{"compound": "O16 Si1 Sn7", "space_group": "Immm, #71", "method": "r2SCAN", "volume per atom [Å3/atom]": 11.5}
{"compound": "Cu1 Sb3 Zr2", "space_group": "P-4m2, #115", "method": "r2SCAN, with independent particles", "imaginary part of the film's refractive index at 365 nm": 2.69, "film RI at 365 nm": 3.34}
{"compound": "spinel MgCr2O4", "method": "HSE06", "frequency of the highest optical mode at Γ calculated with the HSE06 hybrid functional, neglecting LO–TO splitting [cm⁻¹]": 693, "HSE06 integrated intensity of the strongest infrared band [km/mol per formula unit]": 2798, "summed intensity of all IR-active modes per unit volume with the HSE06 hybrid functional [km/mol per Å³]": 64.23, "fraction of the total IR intensity in the strongest line (HSE06) [%]": 60, "ν (strongest IR line, HSE06) [cm⁻¹]": 474, "experiment": "highest zone-centre phonon = 684 cm⁻¹ (single crystal, Raman)"}
{"compound": "rock-salt LuBi", "space_group": "Fm-3m", "method": "r2SCAN+rVV10", "compression modulus [GPa]": 63}
{"compound": "Ag2CO3", "space_group": "P21/m", "method": "HSE06", "computed direct gap Eg^dir [eV]": 2.64}
{"compound": "Co3 Sc2 Ta1", "space_group": "P-3m1, #164", "method": "r2SCAN+rVV10", "volume per atom [Å3/atom]": 14.9}
{"compound": "sodalite-type Cd4Al6O12S", "method": "r2SCAN", "rigidity modulus [GPa]": 35, "Young's modulus [GPa]": 94}
{"compound": "Cu2HgSiTe2Se2", "space_group": "Fmm2", "method": "r2SCANh", "net spin moment [μB/atom]": 0.00}
{"compound": "lead-tin yellow type I (Pb2SnO4)", "space_group": "P42/mbc, #135", "method": "HSE06", "computed direct gap Eg^dir [eV]": 3.31}
{"compound": "Ag2 Ga2 Se3 Te1", "space_group": "C2, #5", "method": "phonons at Γ and the response to a field (r2SCAN+rVV10)", "low-frequency dielectric constant used as input to AMSET": 10.9, "effective polar optical phonon energy ħω_po [meV]": 24}
{"compound": "Se7 Y5", "space_group": "C2/m, #12", "method": "r2SCAN+rVV10, with independent particles", "imaginary part of the film's refractive index at 193 nm": 1.91, "film RI at 193 nm": 2.00, "thickness needed to block 193 nm light to OD 3 [nm]": 55}
{"compound": "La5 Se7", "space_group": "C2/m, #12", "method": "r2SCAN", "minimum principal-axis plasma energy ħω_p,min [eV]": 0.85, "ratio of the two largest principal plasma energies (smaller/larger)": 0.50, "solar absorptance of a flat surface [%]": 77, "light transmittance τv of a layer of thickness 10 nm under daylight illumination [%]": 80, "plasmonic quality factor −ε1/ε2 at 633 nm": 0.00, "power reflection coefficient at 633 nm [%]": 20}